| Formula | Space group | System | Functional | Remark | Result | measured |
|---|---|---|---|---|---|---|
| CoPt | R-3m | (11-20)-oriented surface, 6.6 Å film | DFT-r2SCAN | - | net magnetic moment 1.22 μB/atom | - |
| InGaAl2O6 | R3 | neutral Li interstitial defect, 40-atom cell, from the pure elements | DFT-PBEsol | - | formation energy 0.86 eV | - |
| Sn2Si3C4Ge | Cm | B-for-C substitution (site 4 of 4), 1 in 12 | AM05 | - | density of states within about 0.4 eV of the Fermi level 0.087 states/eV per atom | - |
| TiMoSi | Ima2 | Ge-for-Si substitution, 1 in 8 | DFT-r2SCAN | - | density of states within about 0.4 eV of the Fermi level 0.703 states/eV per atom | - |
| CSi3 | P3m1 | neutral vacant C site, 36-atom cell | AM05 | - | density of states within about 0.4 eV of the Fermi level 0.171 states/eV per atom | - |
| TaNbC2 | P3m1 | - | DFT-PBEsol | - | density of states within about 0.4 eV of the Fermi level 0.321 states/eV per atom | - |
| cadmium(II) telluride (CdTe) | - | Cu-for-Cd substitution, 1 in 16 | SevenNet-0 (machine-learned potential) | - | substitution energy 0.80 eV | - |
| BaSrSi4 | P2/m | neutral vacant Ba site, 24-atom cell, from the pure elements | DFT-PBE | doubtful: it includes the strain energy of another functional's geometry | formation energy 2.61 eV | - |
| Al2NP | P3m1 | (11-20)-oriented surface, 5.2 Å film | DFT-r2SCAN | - | surface energy 0.79 J/m2 | - |
| PbZnSSe | P3m1 | (11-20)-oriented surface, 7.9 Å film | DFT (LDA) | doubtful: the cells may differ in a second way, such as a distortion that only some of them made, so their differences needn't come from the stated change | ionization energy 5.56 eV | - |
| iron palladium (FePd) | R-3m | (11-20)-oriented surface, 8.0 Å film | DFT-PBEsol | - | surface energy 2.03 J/m2 | - |
| TaNbAsP | Imm2 | (100)-oriented surface, 8.4 Å film | optB88-vdW | - | theoretical band gap 0.00 eV | - |
| Heusler Co2MnGa | - | (110)-oriented surface, 8.0 Å film | DFT-PBEsol | doubtful | net magnetic moment 1.14 μB/atom | - |
| ZrSiC2 | P63mc | (11-20) surface, 5.0 Å film | DFT-PBE | - | mean distance to the nearest neighbour 1.925 Å; distance between the film's outermost nuclei 3.557 Å; shortest distance between two atoms 1.797 Å | - |
| W5Mo | Cmmm | (010) surface, 6.7 Å film | optB88-vdW | - | theoretical band gap 0.00 eV | - |
| gallium monotelluride (GaTe) | - | neutral vacant Te site in a sheet, 36-atom cell | DFT-PBE | - | height between the outermost atoms 5.350 Å; mean outward shift of the defect site's first shell of neighbours -0.319 Å; largest shift of a host atom 0.385 Å | - |
| Ta3Ge2Si4 | C222 | - | DFT (LDA) | doubtful: it includes the strain energy of another functional's geometry | formation energy -0.45 eV/atom | - |
| rutile (titanium(IV) oxide) | - | (110)-oriented surface, 6.6 Å film | DFT-PBE | - | theoretical smallest direct gap 2.372 eV | bulk TiO2 (rutile, P42/mnm): smallest direct gap 3.2 eV |
| D022 zirconium trialuminide | I4/mmm | (100)-oriented surface, 7.9 Å film | DFT (LDA) | - | density of states within about 0.2 eV of the Fermi level 0.654 states/eV per atom | - |
| molybdenum mononitride (MoN) | P63/mmc | Ti-for-Mo substitution (site 1 of 2), 1 in 16 | DFT-PBEsol | - | density of states within about 0.4 eV of the Fermi level 0.370 states/eV per atom | - |
| RbYOS | Pmm2 | - | DFT-PBE | - | theoretical widest gap near the Fermi level 1.530 eV; theoretical gap between filled and empty levels 1.530 eV | - |
| 3R-tungsten(IV) sulfide | R3m | nanosheet, 5 layers | DFT-PBE | doubtful | ionization energy 5.00 eV | WS2 (R3m): ionisation energy 5.74 eV (film, 1 layer) |
| TlI | Fm-3m | (110) surface, 12.6 Å film | DFT-PBE | - | ionization energy 5.32 eV | TlI (Cmcm): ionisation energy 5.6 eV (p-type) |
| K2CaC2O6 | R-3m | - | PBE+D4 | - | theoretical widest gap near the Fermi level 4.499 eV; theoretical gap between filled and empty levels 4.499 eV | - |
| Ta2Se3S | P3m1 | - | PBE+D3(BJ) | - | formation energy -0.88 eV/atom | - |
| In4P3N | P-43m | - | DFT-PBE | - | transverse speed of sound in a polycrystal 2.551 km/s; elastic Debye temperature 296.0 K | - |
| lead zirconate titanate 50/50 (Pb2ZrTiO6) | I4mm | - | DFT-PBE | doubtful: it includes the strain energy of another functional's geometry | energy of mixing from PbTiO3 and PbZrO3 in the P4mm structure 7.119 meV/atom | - |
| In2TeSe | - | nanosheet | revPBE | doubtful | electron affinity 4.22 eV | - |
| Ta4InTe4Se4 | F-43m | (001)-oriented surface, 16.8 Å film | DFT-r2SCAN | - | density of states within about 0.2 eV of the Fermi level 0.418 states/eV per atom | - |
| Sn3Si5 | P-43m | - | SevenNet-l3i5 (machine-learned potential) | - | volume 26.0 Å³/atom | - |
| boron antimonide (BSb) | Fmm2 | nanosheet, 3 layers | rev-vdW-DF2 | doubtful: the cells may differ in a second way, such as a distortion that only some of them made, so their differences needn't come from the stated change | electron affinity 4.85 eV | - |
| EuAg4Au | Cmmm | - | DFT-r2SCAN | - | net magnetic moment 1.20 μB/atom | - |